## Ba3Br2Er2O5 [#139]
r2SCAN results
mean atomic volume: 20.8 Å³ per atom

## BaCuGdSe3 [#63]
r²SCAN+rVV10 results
mean atomic volume: 25.9 Å³ per atom
experimental value: volume 25.84 Å³/atom (153 K, diffraction)

## In7Pt3 [#229]
r2SCAN results
mean atomic volume: 21.5 Å³ per atom
experimental value: volume 20.95 Å³/atom (293 K, diffraction)

## NdNi2Sn2 [#129]
r2SCAN results
mean atomic volume: 19.7 Å³ per atom
experimental value: NdNi2Sn2 (I4/mmm): volume 19.69 Å³/atom (diffraction)

## K2O4W [#12]
r²SCAN+rVV10 results
mean atomic volume: 17.8 Å³ per atom
experimental value: volume 18.36 Å³/atom (diffraction)

## Cu3IS [#4]
r²SCAN+rVV10 results
mean atomic volume: 19.2 Å³ per atom

## As4Se3S3 [Pmc21]
r²SCAN+rVV10 results
mean atomic volume: 23.1 Å³ per atom

## N6TbTi4 [#12]
r2SCAN results
mean atomic volume: 11.4 Å³ per atom

## Mn4O8Rb [#12]
r2SCAN results
mean atomic volume: 10.8 Å³ per atom

## YRhSi2 [Cmcm]
r2SCAN results
mean atomic volume: 17.7 Å³ per atom

## Ba2LuO6Sb [#225]
HSE06 results
mean atomic volume: 14.6 Å³ per atom

## Cs2F6Mn [#225]
r²SCAN+U results
mean atomic volume: 19.9 Å³ per atom